Within revTPSS, TaCrN2 (P-6m2) (under an applied pressure of 6 GPa) is found to have a DOS within ~0.2 eV of EF of 0.603 states/eV per atom, an avg. Fermi velocity vF of 2.032 10⁵ m/s, a near-EF spin polarization of 78.89 % and a highest spin moment of any atom of 0.865 Bohr magnetons.
As measured, Au2Pb (Fd-3m) has a volume of 20.75 Å³/atom (diffraction). Within GGA-PBE, hunchunite (Au2Pb) is found to have a volume of 22.2 A^3/atom.
Within PET-OMat-S (machine-learned potential), Co2Ag2In3Al3 (Pm) ((001) in-plane biaxial strain of -1.5%) is found to have a volume of 18.0 A^3/atom.
Within GGA-PBE, BiAgO2 (P63/mmc) is found to have a volume of 18.9 A^3/atom.
Experimentally, CuO (monoclinic (tenorite), C2/c) has a highest zone-centre phonon of 625 cm⁻¹ (powder, 300 K, Raman spectroscopy). rock-salt copper(II) oxide was studied in PET-MAD-S 1.6 (machine-learned potential) (remark: without LO-TO splitting), where its highest-frequency Γ mode without LO–TO splitting equals 375 1/cm.
BaZrO2I2 (P4mm) was studied in DFT-LDA, where its computed direct band gap equals 1.758 eV.
Within GGA-PBEsol, Li4Co3OF8 (Cm) (+2% biaxial strain in the (100) plane) is found to have a magnetization M of 0.56 Bohr magnetons per atom.
A sheet of InAl2GaSe6 (+2.4% biaxial strain in its plane) was studied in optB88-vdW (remark: doubtful), where its VBM depth below vacuum equals 6.16 eV.